First-principles data

Crystal  Symmetry  Case  Method  Result  observed
Li4UZrN4  P-3m1  -  r2SCAN  net moment 0.20 μB/atom  -
Fe3O4  Imma  transition: Curie  r²SCAN+U linear response, Monte Carlo  Curie temperature by linear response 662 K  Fe3O4 (magnetite, Fd-3m): Curie temperature 585 °C
double perovskite Ba2MgReO6  -  -  r2SCAN  density 7.31 g/cm³; energy above competing phases -47 meV/atom; cohesive energy 5.75 eV/atom; states at Fermi level 0.40 per eV per atom  -
K2NiPdF6  P4/mmm  -  r²SCAN+U  volume 14.3 Å³/atom  -
LiFeAs  Pnma  transition: Néel  PBE  energy of disordered spins above the order 73 meV per spin; share of their size that disordered spins keep 94 %; change of pressure as the spins disorder -0.4 GPa  -
BaAl4S7  Cmm2  -  r²SCANh  energy of formation -1.54 eV/atom  -
AgHgSI  Pmma  -  r²SCAN+rVV10  volume 28.7 Å³/atom  volume 29.06 Å³/atom (diffraction)
Mn5Rh4Te5  I-4  -  r2SCAN  largest atomic moment 4.12 μB; magnetisation 0.88 T; size of the spin polarisation at Fermi level 73 %; lead of parallel spins over the best other order 50 meV per magnetic atom  -
AgHgF4  P4/mbm  -  r2SCAN  net moment 0.00 μB/atom  -
LiMgGaH6  C2  -  PBEsol  net moment 0.00 μB/atom  -
LaCoAl3  I4mm  NSP calculation  r2SCAN  volume 19.2 Å³/atom  -
Rb2NaVF6  Fm-3m  -  r²SCAN+U  volume 15.1 Å³/atom  volume 15.18 Å³/atom (diffraction)
Tl2PbCdSe4  I-42m  -  r²SCAN+rVV10  energy of formation -0.45 eV/atom  -
TlNdTe2  R-3m  -  r²SCAN+rVV10  volume 36.1 Å³/atom  -
LiPtAs  P4/nmm  -  r2SCAN  energy of formation -0.52 eV/atom  -
RuOsIr2  R-3  -  r²SCAN, Reuss's bound at 300 K  Reuss bulk modulus at 300 K by r2SCAN 370 GPa  -
CsSnVF6  Imma  -  r²SCAN+U  net moment 0.00 μB/atom  -
BiOF  Cccm  -  HSE06  calculated band gap 4.49 eV  BiOF (P4/nmm): band gap 3.6 eV (approximate value)
AgMnCrO4  Imma  -  r²SCAN+U  density 5.85 g/cm³; energy above competing phases 71 meV/atom  -
SrMn2As2  P-3m1  -  r²SCAN+rVV10  density 5.04 g/cm³; energy above competing phases -124 meV/atom; cohesive energy 3.92 eV/atom  -
Mn3VO6  P1  -  r²SCAN+U  net moment 0.40 μB/atom  -
Sr2Fe3O4Cl2  I4/mmm  -  r²SCAN+U  energy of formation -2.09 eV/atom  -
cubic BaFeO3  -  -  PBE  volume 12.3 Å³/atom  BaFeO3 (R3m): volume 13.08 Å³/atom (293 K, diffraction)
K2SiF6  P-3m1  -  r2SCAN  energy of formation -3.42 eV/atom  K2SiF6 (cubic, Fm-3m): formation enthalpy -2966 kJ/mol, or -3.416 eV/atom